Crystal  Space group  Case  observed  Functional  Remark  Result
Y3ScGa4O12  Pm  -  -  DFT-PBEsol  -  lowest zone-centre optic mode frequency (negative when imaginary) 99.12 cm-1; average ε∞ 4.690; polarization-averaged long-wavelength refractive index 2.166
tetragonal Cu2 O4 Sc2 Te2 Y1  I4/mmm  -  -  r2SCAN+D3(BJ)  -  formation energy per atom -2.42 eV atom⁻¹
tetragonal Nb1 Se1 Si1  P4/nmm  -  -  rev-vdW-DF2  -  atomic volume 18.3 Å³ per atom
pyrite-type SiO2  Pa-3  -  SiO2 (P3221): volume = 12.56 Å³/atom (diffraction)  PET-OMat-S (machine-learned potential)  -  atomic volume 7.5 Å³ per atom
Zn5Se4Te  P3m1  -  -  DFT (r2SCAN)  -  directionally averaged hole effective mass (harmonic mean) 0.333 m0
trigonal B5 Ga1 P6  P3m1  +3% biaxial strain in the (10-10) plane, other dimensions held  -  GFN1-xTB (tight binding)  -  DOS within ~0.4 eV of EF 0.114 states/eV per atom; strain energy Es 24.86 meV/atom; half-trace of the in-plane stress tensor (compression negative) 8.860 GPa
monoclinic Hf2 Mn1 S4  C2/m  -  -  DFT-PBEsol  -  net magnetization 0.52 μB per atom
tetragonal Rb2 S1 Sb2 Sc2  I4/mmm  on the lattice of Rb2Sc2Bi2S  -  DFT (r2SCAN)  -  calculated band-gap energy 0.00 eV
tetragonal Cu1 Rb1 Si2  P42/mmc  -  -  DFT-PBEsol  doubtful: two programs disagree under PBEsol  atomic volume 38.2 Å³ per atom
trirutile MnSb2O6  -  -  MnSb2O6 (trigonal chiral P321): ordered moment = 4.6 μB (for Mn, 2.6 K, neutron powder diffraction)  DFT (r2SCAN)  not the ground state  DOS within ~0.4 eV of EF 0.123 states/eV per atom; spin polarization near the Fermi level 85.90 %; maximum local spin moment 4.437 Bohr magnetons
tetragonal Ag2 O4 Si1 Zn1  I-4  -  -  SevenNet-0 (machine-learned potential)  without LO-TO splitting  highest Γ-point phonon frequency 819 cm-1
rhombohedral Ge1 O6 Sn1 Zn2  R3  -  -  TASK  -  effective mass of electrons 0.26 m0
tetragonal Co1 Ge2 Ta1  P4/nmm  -  -  hybrid DFT (HSE06)  -  c33 291.7 GPa; c44 136.6 GPa; νH 0.240; polycrystalline longitudinal elastic wave velocity vl 5.565 km/s; shear sound speed (polycrystalline) 3.255 km/s; Debye temperature from elastic constants 441.3 K
WAs2  Cmc21  -  -  OFR2  -  DOS within ~0.2 eV of EF 0.199 states/eV per atom; structural energy difference relative to the C2/m form 53.57 meV/atom
triclinic C10H6Br2AgI4N2  P-1  at 1 GPa  -  HSE06+D3(BJ)  -  atomic volume 16.6 Å³ per atom
orthorhombic Ag2 Al6 Mo1 Ni1  Amm2  at 6 GPa  -  EAM (force field)  doubtful: it relaxed to a cell whose proportions differ from the given one's by over 8%  atomic volume 15.7 Å³ per atom